Computed values

formula; symmetry; system; measured; functional; remark; result
Cs2KRbPt2C4; No. 8; -; -; DFT-r2SCAN; -; V/N 27 A^3/atom
Sn2S3 (tin sulfide); No. 164; -; -; r2SCAN+rVV10; -; density of states N(E) averaged over approximately E_F ± 0.2 eV 0.264 states/eV per atom
Al5P2As3; I-4m2; at 1.5 GPa; -; DFT-r2SCAN; -; "min. optical phonon freq. at Γ (imag. as negative) 81.57 cm^-1; mean clamped-ion dielectric constant 7.802; mean long-wavelength refractive index 2.793"
YZn2Ge (yttrium zinc germanide); No. 123; +0.8% equibiaxial strain in (001); -; AM05; -; "density of states N(E) averaged over approximately E_F ± 0.2 eV 0.289 states/eV per atom; average v_F 8.933 10⁵ m/s; energy difference ΔE with respect to the unstrained lattice 1.374 meV atom⁻¹; average in-plane normal stress (+ tensile, − compressive) 1.512 GPa"
2H-ZnSe; -; -; band gap = 2.8 eV (wurtzite, 0 K, direct); DD-r2SCANH; -; calculated band gap 2.9 eV
LiMgSb; P63mc; -; -; r2SCANh; -; calculated band gap 1.9 eV
Ba3SrHf2S8 (barium strontium hafnium sulfide); No. 5; -; -; DFT-HSE06; -; min. optical phonon freq. at Γ (imag. as negative) 48.18 cm^-1
TaNbAsSb; No. 25; -; -; SCAN; doubtful: it includes the strain energy of another functional's geometry; enthalpy of formation -0.3 eV/atom
intermetallic NbCoMo4; No. 35; -; -; DFT-HSE06; without LO-TO splitting; highest-frequency Γ mode without LO–TO splitting 279 cm^-1
TiSi3C4; No. 115; -; -; DFT-r2SCAN; doubtful; electron effective mass 0.37 mₑ
Ra4SrO5 (radium strontium oxide); No. 87; -; -; DFT-PBEsol; doubtful; electron effective mass 0.51 mₑ
intermetallic BaCaAgAu2; No. 119; -; -; PET-OMAD-S (machine-learned potential); -; min. optical phonon freq. at Γ (imag. as negative) 53.07 cm^-1
SeOF2; No. 29; pressure: 2 GPa; -; PET-OMAD-S+D3(BJ) (machine-learned potential); -; min. optical phonon freq. at Γ (imag. as negative) 45.70 cm^-1
intermetallic Ir3Sn2Pb; No. 155; -; -; r2SCAN+rVV10; -; enthalpy of formation -0.1 eV/atom
scheelite-type CaMoO4; -; uniaxial strain ε = +1.5% along [110]; unstrained CaMoO4 (I41/a): band gap = 4.76 eV (single crystal, optical absorption edge); DFT-PBEsol; -; calculated band gap 3.3 eV
TiIrP (titanium iridium phosphide); No. 216; pressure: 2 GPa; -; DFT-HSE06; -; calculated band gap 1.8 eV
intermetallic TaPtAl; No. 216; -; -; SevenNet-0 (machine-learned potential); -; "arithmetic mean of the Voigt and Reuss shear moduli 30.66 GPa; E_Hill 86.85 GPa; elastic constant C11 207.1 GPa; elastic constant C12 156.7 GPa; elastic constant C44 34.94 GPa; Poisson's ratio ν_H in the Hill approximation 0.417"
NaPt2S3 (sodium platinum sulfide); No. 166; lattice parameters set to NaPt2Se3 values; -; DFT-HSE06; without LO-TO splitting; highest-frequency Γ mode without LO–TO splitting 359 cm^-1
Ga4S4TeSe; No. 44; -; -; SOGGA; doubtful: it includes the strain energy of another functional's geometry; enthalpy of formation -0.6 eV/atom
ordered Mg0.5Zn0.5Y; No. 123; -; -; DFT-HSE06; -; min. optical phonon freq. at Γ (imag. as negative) 107.5 cm^-1
AuMg2AlTe4 (gold magnesium aluminum telluride); No. 121; pressure: 1.5 GPa; -; DFT-PBEsol; -; "cell length a 6.255 Å; cell parameter along the c axis 12.41 Å; theoretical density 5.356 g/cm³; mean nearest-neighbour distance 2.654 Å; ⟨d⟩ from the Au site to its 4 NNs 2.716 Å"
intermetallic CuAu2NiIn; No. 156; -; -; DFT-PBEsol; -; min. optical phonon freq. at Γ (imag. as negative) 69.14 cm^-1
intermetallic ScRuGa; No. 74; -; -; r2SCAN-L; doubtful: it includes the strain energy of another functional's geometry; enthalpy of formation -0.6 eV/atom
Cs3Br2Cl; No. 63; -; -; DFT-PBEsol; -; "harmonic mean of the directional hole effective masses 1.734 mₑ; arithmetic mean of the Voigt and Reuss shear moduli 5.45 GPa; E_Hill 14.30 GPa; highest zone-center phonon frequency of the computed cell 111.1 cm^-1; ΔE_mix vs. P63/mmc CsCl and P63/mmc CsBr 3.095 meV atom⁻¹; Poisson's ratio ν_H in the Hill approximation 0.313"
BaYF5 (barium yttrium fluoride); No. 123; ε_biax = -2.25% in the (001) plane, all other strains zero; -; DFT-HSE06; -; calculated direct band gap 8.864 eV
intermetallic CrAu5; No. 10; -; -; DFT-r2SCAN; not the ground state; "density of states N(E) averaged over approximately E_F ± 0.2 eV 0.323 states/eV per atom; near-E_F spin polarization 2.07 %; max. atomic spin moment m_s 3.992 μB"
intermetallic MgAu2Al; No. 123; -; -; AM05; -; calculated band gap 0.0 eV
intermetallic BaPt2Al2; No. 139; lattice parameters set to BaPt2Zn2 values; -; DFT-r2SCAN; -; "phonon-limited in-plane resistivity ρ_ab at 300 K 16.66 μΩ·cm; phonon contribution to the c-axis resistivity at 300 K 37.43 μΩ·cm; dimensionless electron–phonon coupling λ_el-ph 0.495; electronic mean free path ℓ at 300 K 6.329 nm"
intermetallic Mg2ZrPd; No. 123; -; -; DFT-HSE06; doubtful; average v_F 4.144 10⁵ m/s
ordered InP0.5Sb0.5; No. 156; -; -; r2SCAN+D4; doubtful: it includes the strain energy of another functional's geometry; enthalpy of formation -0.2 eV/atom
Si2N2O; Cmc21; -1.5% uniaxial strain along [001], other dimensions held; -; DFT-HSE06; -; calculated band gap 6.7 eV
spinel CdGa2O4; Fd-3m; -; formation enthalpy = -1355 kJ/mol, or -2.0064 eV/atom (298 K); DFT-r2SCAN; -; enthalpy of formation -1.9 eV/atom